Calculated properties

HSE06 run on orthorhombic ordered Si0.5Ge0.2Sn0.3 (Imm2) finished: calculated maximum bandgap in the neighbourhood of the Fermi energy = 0.461 eV, calculated energy separation between the highest filled and lowest empty states = 0.461 eV
BLYP run on monoclinic Mg2Hg2ZnS5 (Cm), neutral antisite mercury on the sulfur sublattice (Hg_S) (next to 1 Hg and 3 Mg), supercell size: 30 atoms finished: calculated maximum bandgap in the neighbourhood of the Fermi energy = 0.584 eV, calculated energy separation between the highest filled and lowest empty states = 0.584 eV
GW (G0W0 from HSE06) run on monoclinic Ga6AlN7 (Cm) finished: calculated maximum bandgap in the neighbourhood of the Fermi energy = 3.773 eV, calculated energy separation between the highest filled and lowest empty states = 3.773 eV
HSE06+D3(BJ) run on hexagonal gallium(II) selenide (GaSe) (P-6m2) finished: calculated maximum bandgap in the neighbourhood of the Fermi energy = 1.811 eV, calculated energy separation between the highest filled and lowest empty states = 1.811 eV; vs measured: band gap 2.1 eV (layered bulk, photoluminescence)
HSE06 run on monoclinic Rb6Ag6SbSe17 (C2) finished: calculated maximum bandgap in the neighbourhood of the Fermi energy = 1.216 eV, calculated energy separation between the highest filled and lowest empty states = 1.216 eV, max. atomic spin moment ms = 0.304 Bohr magnetons
HSE06 run on Ca3Al2O6 (I4/mmm), P substituting for O (next to 1 Al), 1 in 30 (remark: doubtful: the run may have ended in a false, metastable or unconverged electronic or spin state) finished: calculated maximum bandgap in the neighbourhood of the Fermi energy = 3.110 eV, calculated energy separation between the highest filled and lowest empty states = 0.000 eV
PBEsol run on Ba2AgCuTe2F2 (P-4m2), Bi substituting for Te, 1 in 8 finished: calculated maximum bandgap in the neighbourhood of the Fermi energy = 1.048 eV, calculated energy separation between the highest filled and lowest empty states = 0.000 eV
HSE06 run on tetragonal AgAlSnTe4 (I-4), neutral vacant tellurium site (Vac_Te), supercell size: 35 atoms finished: calculated maximum bandgap in the neighbourhood of the Fermi energy = 1.045 eV, calculated energy separation between the highest filled and lowest empty states = 1.045 eV
HSE06 run on orthorhombic dicalcium aluminate (Ca2Al2O5) (Fmmm), substitutional indium impurity at the aluminum site (In_Al) (4-fold site), sublattice concentration 1/8 finished: calculated maximum bandgap in the neighbourhood of the Fermi energy = 4.222 eV, calculated energy separation between the highest filled and lowest empty states = 4.222 eV
HSE06 run on orthorhombic BaCaZnSb2 (Cmc21), substitutional tellurium impurity at the antimony site (Te_Sb) (8-fold site), sublattice concentration 1/12 finished: calculated maximum bandgap in the neighbourhood of the Fermi energy = 0.427 eV, calculated energy separation between the highest filled and lowest empty states = 0.000 eV
r2SCAN run on trigonal CsK2ScP2O8 (P-3m1), neutral vacant phosphorus site (Vac_P), supercell size: 28 atoms (remark: doubtful: the cell's symmetry or starting geometry may have kept it from a lower structure) finished: calculated maximum bandgap in the neighbourhood of the Fermi energy = 1.939 eV, calculated energy separation between the highest filled and lowest empty states = 0.000 eV
r2SCAN run on cubic strontium metasilicate (SrSiO3) (Pm-3m), substitutional molybdenum impurity at the strontium site (Mo_Sr), sublattice concentration 1/7 finished: calculated maximum bandgap in the neighbourhood of the Fermi energy = 1.896 eV, calculated energy separation between the highest filled and lowest empty states = 0.512 eV
HSE06+D3 run on H6NC2OCl (P21/m), As substituting for C (next to 3 H), 1 in 8 finished: calculated maximum bandgap in the neighbourhood of the Fermi energy = 3.429 eV, calculated energy separation between the highest filled and lowest empty states = 2.006 eV, net spin magnetic moment per cell = 1 Bohr magnetons, max. atomic spin moment ms = 0.283 Bohr magnetons
HSE06 run on TlHSnF6 (P1), Sb substituting for Sn, 1 in 4 finished: calculated maximum bandgap in the neighbourhood of the Fermi energy = 2.183 eV, calculated energy separation between the highest filled and lowest empty states = 1.807 eV, net spin magnetic moment per cell = 1 Bohr magnetons, max. atomic spin moment ms = 0.440 Bohr magnetons
HISS run on In7AlPAs7 (Pmm2) finished: calculated maximum bandgap in the neighbourhood of the Fermi energy = 1.066 eV, calculated energy separation between the highest filled and lowest empty states = 1.066 eV
r2SCAN run on Mg3Pb4S3Se4 (Cm) finished: calculated maximum bandgap in the neighbourhood of the Fermi energy = 0.619 eV, calculated energy separation between the highest filled and lowest empty states = 0.619 eV